First-principles data

- thallium nickel aluminum fluoride (TlNiAlF6) (P-31c, no. 163): PBE+U largest on-site spin moment 1.860 μB
- η-Sn4Au (Ccce, no. 68), (010) plane strained biaxially by +1.5%: r2SCAN maximum first-shell Sn–neighbour separation r_max 3.074 Å, ε_⊥ (normal to the (010) plane) -1.947 %
- gadolinium gallium aluminum oxide (GdGa2AlO6) (Cm, no. 8), with the lattice vectors of InGa2AlO6: PBE magnetic moment per atom 0.70 Bohr magnetons per atom
- intermetallic AuCu3Sn4 (P2/m, no. 10): SevenNet-l3i5 (machine-learned potential) cell volume per atom 20.4 A^3/atom
- hafnium platinum sulfide (HfPtS4) (P2/m, no. 10), biaxially strained by -3.6% in the (100) plane, cell otherwise fixed: r2SCAN+rVV10 (remark: doubtful) electron effective mass m* 0.60 m0
- Ba2FeNbO6 (Fm-3m): MACE-MPA-0 (machine-learned potential) Voigt–Reuss–Hill shear modulus 68.00 GPa, Young's modulus (Voigt–Reuss–Hill average) 176.4 GPa, relative energy E_rel (reference: P4/mmm structure) -45.19 meV atom⁻¹, polycrystalline Poisson's ratio ν (Hill average) 0.297, speed of sound (longitudinal, polycrystalline) 6.161 km s⁻¹, transverse elastic wave velocity in the polycrystal 3.310 km s⁻¹
- NbN (niobium nitride) (I41md, no. 109): PBE lattice parameter along the a axis 2.910 Å, lattice parameter c 10.33 Å, calculated density 8.116 g/cm^3, mean NN distance 2.224 Å, minimum first-shell distance around N 2.224 Å, maximum first-shell N–neighbour separation r_max 2.267 Å [expt.: NbN (hexagonal): density 8.4 g/cm³]
- intermetallic TiZnGa2 (P4/mmm, no. 123), uniaxial strain ∥ [001]: +1%: PBE calculated band gap 0.00 eV
- ZrO2 (Pbcn), +6.75% shear strain between [100] and [001]: PBEsol mean NN distance 2.065 Å, minimum first-shell distance around Zr 2.020 Å, maximum first-shell Zr–neighbour separation r_max 2.198 Å
- SnGeO4 (Pnc2, no. 30): PBE electron effective mass m* 0.16 m0
- ScNbO4 (scandium niobate) (P-4m2, no. 115): PBE cell volume per atom 10.8 A^3/atom
- trigonal selenium, (0001) plane strained biaxially by -3.6%: PBE+D3(BJ) lattice parameter along the a axis 3.915 Å, lattice parameter c 5.242 Å, calculated density 5.655 g/cm^3, mean NN distance 2.464 Å, minimum first-shell distance around Se 2.464 Å, maximum first-shell Se–neighbour separation r_max 2.464 Å [expt.: unstrained Se (gray, P3121): a = 4.36, c = 4.95 Å (298 K); unstrained Se (grey, P3121): density 4.8 g/cm³ (298 K)]
- spinel cobalt orthosilicate, (001) plane strained biaxially by +0.5%: rigid-ion Morse (force field) cell volume per atom 9.7 A^3/atom [expt.: unstrained Co2SiO4 (Pnma): volume 10.56 Å³/atom (300 K, diffraction)]
- potassium copper niobium nitride (KCuNbN2) (P-4m2, no. 115): PBE DOS within ~0.2 eV of E_F 0.512 states/eV per atom
- K2TaVO6 (Fm-3m): HSE06 calculated band gap 1.86 eV
- Cu2AuAg (Pmm2), -0.5% biaxial strain in the (001) plane: LDA (VWN) calculated band gap 0.00 eV
- C (carbon), two-dimensional structure, -2.4% in-plane biaxial strain: CHGNet 0.3.0 (machine-learned potential) E_strain 42.67 meV atom⁻¹, average in-plane stress σ_2D (+ tensile, − compressive) -11.44 N/m
- Cd3HgO4 (C2/m): PBE calculated lowest direct band-gap energy E_dir 0.583 eV
- Ti2S2Se, two-dimensional structure: WC DOS within ~0.2 eV of E_F 0.788 states/eV per atom
- scandium indium nitride (Sc3In2N5) (I4/mmm, no. 139): r2SCAN+D3(BJ) calculated band gap 0.67 eV
- anatase (titanium dioxide), uniaxial strain ∥ [110]: -2%: GFN1-xTB (tight binding) (remark: without LO-TO splitting) highest Γ-point phonon frequency 569 1/cm [expt.: unstrained TiO2 (anatase, I41/amd): highest zone-centre phonon 639 cm⁻¹ (powder, Raman)]
- W2SSe3 (P3m1, no. 156), [1-100] axis strained by +1.5%, remaining dimensions unchanged: r2SCAN+D3(BJ) mean NN distance 2.490 Å, minimum first-shell distance around W 2.421 Å, maximum first-shell W–neighbour separation r_max 2.541 Å
- tungsten molybdenum rhenium sulfide (WMo2ReS8) (Imm2, no. 44), biaxially strained by +2.4% in the (010) plane, cell otherwise fixed: PBE+D3(BJ) E_strain 13.23 meV atom⁻¹, average in-plane normal stress (+ tensile, − compressive) 4.988 GPa
- PbSiC2 (Pmm2, no. 25), under an applied pressure of 1.5 GPa: LDA cell volume per atom 14.5 A^3/atom